First-principles data

Q: What does r2SCAN give for Ti6Ni7Ga16 (Fm-3m)?
A: The V/N is 14.0 Å3/atom.

Task: estimate the r2SCAN result for MoNi6Au (P4/mmm).
Answer: V/N 11.9 Å3/atom

Task: estimate the r2SCAN result for CuAu6Al (I4/mmm).
Answer: V/N 16.4 Å3/atom

Task: estimate the r²SCAN+rVV10 result for CsAcMnS4 (P2_1/m).
Answer: V/N 29.1 Å3/atom

Task: estimate the r2SCAN result for AgCO2N6 (P2/c).
Answer: V/N 12.2 Å3/atom

Task: estimate the r2SCAN result for Cu2Au3Al2 (Immm).
Answer: V/N 15.0 Å3/atom

Q: What does r2SCAN give for YBi2ScO6 (R3)?
A: The V/N is 14.8 Å3/atom.

Q: What does r2SCAN give for Sc4IrAg (F-43m)?
A: The V/N is 20.8 Å3/atom.

Task: estimate the r2SCAN result for ordered ZrTe0.5Se0.5 (P4mm).
Answer: V/N 23.1 Å3/atom

Task: estimate the r2SCAN result for CaLa2Zn6 (P6/mmm).
Answer: V/N 22.4 Å3/atom

Q: What does r2SCAN give for SrMgRh (I4/mmm)?
A: The V/N is 24.3 Å3/atom.

Q: What does r2SCAN give for NiIr2Pt (I-4m2)?
A: The V/N is 13.6 Å3/atom.

Task: estimate the r2SCAN result for HfNbGaC (P-3m1).
Answer: V/N 15.3 Å3/atom

Task: estimate the r2SCAN result for Sc2Ni3PtGa2 (P3m1).
Answer: V/N 15.0 Å3/atom

Q: What does r2SCAN give for Li2Mg2RuPdSn2 (P-4m2)?
A: The V/N is 16.5 Å3/atom.

Q: What does r2SCAN give for CoPt3Cu2 (Cmmm)?
A: The V/N is 13.5 Å3/atom.

Task: estimate the r2SCAN result for K2YPuO6 (Fm-3m).
Answer: V/N 15.3 Å3/atom

Task: estimate the r2SCAN result for CaCo3Si2 (Imma).
Answer: V/N 13.6 Å3/atom

Q: What does r2SCAN give for TiNb2As (I-4)?
A: The V/N is 17.0 Å3/atom.

Q: What does r2SCAN give for Y2Nb3Si4 (P2_1/c)?
A: The V/N is 18.0 Å3/atom.

Task: estimate the r2SCAN result for V3Pd2Pt3 (Immm).
Answer: V/N 14.6 Å3/atom

Q: What does r2SCAN give for Rb3Na2RhF9 (P-3m1)?
A: The V/N is 16.1 Å3/atom.

Task: estimate the r2SCAN result for Ba2CuSi (Amm2).
Answer: V/N 31.1 Å3/atom

Q: What does r2SCAN give for Sr2InIrO6 (C2/m)?
A: The V/N is 13.1 Å3/atom.

Q: What does r2SCAN give for NdIrSi3 (I4mm)?
A: The V/N is 17.7 Å3/atom.

Q: What does r2SCAN give for Sc2AlGe2 (C2/m)?
A: The V/N is 18.4 Å3/atom.

Task: estimate the r²SCAN+U+rVV10 result for CsBe2MnCl8 (P-1).
Answer: V/N 23.5 Å3/atom

Q: What does r2SCAN give for HfPN3 (C2/c)?
A: The V/N is 10.8 Å3/atom.

Q: What does r²SCAN+rVV10 give for RuSe2Br6 (C2/m)?
A: The V/N is 28.4 Å3/atom.

Measurements on C12H14CoF2N2O8 (C2/m) find a volume of 9.67 Å³/atom (293 K, diffraction).
Task: estimate the r²SCAN+rVV10 result for C12H14CoF2N2O8 (C2/m).
Answer: V/N 9.1 Å3/atom

Q: What does r2SCAN give for NaTb(SO4)2·H2O (P3_121)?
A: The V/N is 11.4 Å3/atom.

Q: What does r2SCAN give for Au3Sn2Ge2 (C2/m)?
A: The V/N is 21.9 Å3/atom.